{"compound": "NiHg4", "space_group": "Im-3m", "system": "at 6 GPa", "method": "PET-OMat-S (machine-learned potential)", "volume [A^3/atom]": 21.7}
{"compound": "GdPtAl", "space_group": "Pnma", "method": "PBE+U", "volume [A^3/atom]": 20.3}
{"compound": "rhombohedral ordered Al0.5In0.5", "space_group": "No. 166", "method": "PET-OMAD-S (machine-learned potential)", "volume [A^3/atom]": 21.2}
{"compound": "tetragonal AlFeLa2O6", "space_group": "No. 123", "method": "PET-OMat-S (machine-learned potential)", "volume [A^3/atom]": 11.3}
{"compound": "rhombohedral LaSb5O12", "space_group": "No. 166", "system": "biaxially strained by -1.2% in the (0001) plane", "method": "revPBE", "volume [A^3/atom]": 15.2, "measured": "unstrained LaSb5O12 (R-3m): volume = 13.96 Å³/atom (293 K, diffraction)"}
{"compound": "monoclinic Ga2O3", "system": "biaxially strained by +3% in the (100) plane", "method": "GGA-PBEsol", "volume [A^3/atom]": 10.8, "measured": "unstrained Ga2O3 (C2/m): volume = 10.44 Å³/atom (273 K, diffraction)"}
{"compound": "orthorhombic ZrHf2O6", "space_group": "No. 71", "system": "external pressure of 9 GPa", "method": "PET-OMAD-S (machine-learned potential)", "volume [A^3/atom]": 10.3}
{"compound": "monoclinic Sn2InCu3Ag2", "space_group": "No. 6", "system": "external pressure of 3 GPa", "method": "r²SCAN", "volume [A^3/atom]": 17.4}
{"compound": "L12-ordered CuAu3", "method": "PBEsol+D3(BJ)", "volume [A^3/atom]": 15.4, "measured": "volume = 15.76 Å³/atom (diffraction)"}
{"compound": "trigonal ordered In0.5Ga0.5P", "space_group": "No. 156", "method": "BLYP+D3", "volume [A^3/atom]": 24.3}
{"compound": "ZrTiN2O", "space_group": "Cc", "system": "-3% biaxial strain in the (001) plane", "method": "PET-OMAD-S+D3(BJ) (machine-learned potential)", "volume [A^3/atom]": 10.8}
{"compound": "rhombohedral ordered Cd0.5Zn0.5O", "space_group": "No. 160", "system": "biaxially strained by -1% in the (11-20) plane", "method": "PBE+D4", "volume [A^3/atom]": 14.2}